SnGe3 (P-4m2), +1% biaxial strain in the (001) plane / r2SCAN / out-of-plane strain ε⊥ for the (001) orientation -0.819 %
V3GeS8 (Immm) / r2SCAN / formation energy -0.74 eV/atom
CdCN₂ (R-3m), (0001) biaxial strain, ε = -0.5% / r2SCAN+D3(BJ)-ATM / elastic strain energy 0.281 meV atom⁻¹ / average in-plane stress (tensile positive) -0.692 GPa
Fe4HfSi3 (P4/mmm) / HSE06 / min. optical phonon freq. at Γ (imag. as negative) 179.8 cm⁻¹
CdI2-type HfS₂, (0001) biaxial strain, ε = +1% / rev-vdW-DF2 / computed min. direct gap 1.848 eV
B₆P (R-3m) / PBEsol / cell length a 5.970 angstrom / c lattice constant 11.78 angstrom / crystallographic density Dx 2.626 g/cm3 / average nearest-neighbor distance 1.761 angstrom / minimum first-shell distance around P 1.909 angstrom / d_max from P to its first coordination shell 1.909 angstrom; vs experiment: a = 5.989, c = 11.859 Å (powder X-ray diffraction), density = 2.597 g/cm³ (boron carbide type, 300 K, X-ray)
chalcopyrite CuInS2 (I-42d), -3% biaxial strain in the (100) plane, other dimensions held / PBEsol (remark: without LO-TO splitting) / highest Γ-point phonon frequency 352 cm⁻¹; vs experiment: unstrained CuInS2 (I-42d): highest zone-centre phonon = 328 cm⁻¹ (infrared spectroscopy)
HfV₃Pt₄ (I4mm) / PBEsol (remark: doubtful: the cell and its end members may not have kept one structure) / ΔE_mix vs. P4/nmm HfPt and P4/nmm VPt 35.43 meV atom⁻¹
ordered Li₀.₅Na₀.₅Cl (I-42d) / r2SCAN / formation energy -2.02 eV/atom
TaSe2 (R-3m), +3% biaxial strain in the (0001) plane, other dimensions held / LDA / density of states N(E) averaged over approximately EF ± 0.2 eV 0.650 states/eV per atom / Fermi velocity averaged over the Fermi surface 4.237 10⁵ m/s
ZrPt2SSe5 (P3m1) / rVV10 / density of states N(E) averaged over approximately EF ± 0.2 eV 0.139 states/eV per atom / Hill-averaged shear modulus GH 28.54 GPa / Hill-averaged Young's modulus 71.03 GPa / single-crystal elastic constant C11 139.1 GPa / single-crystal elastic constant C12 40.19 GPa / single-crystal elastic constant C13 22.82 GPa
D019 WIr₃ / MACE-MPA-0 (machine-learned potential) / formation energy -0.35 eV/atom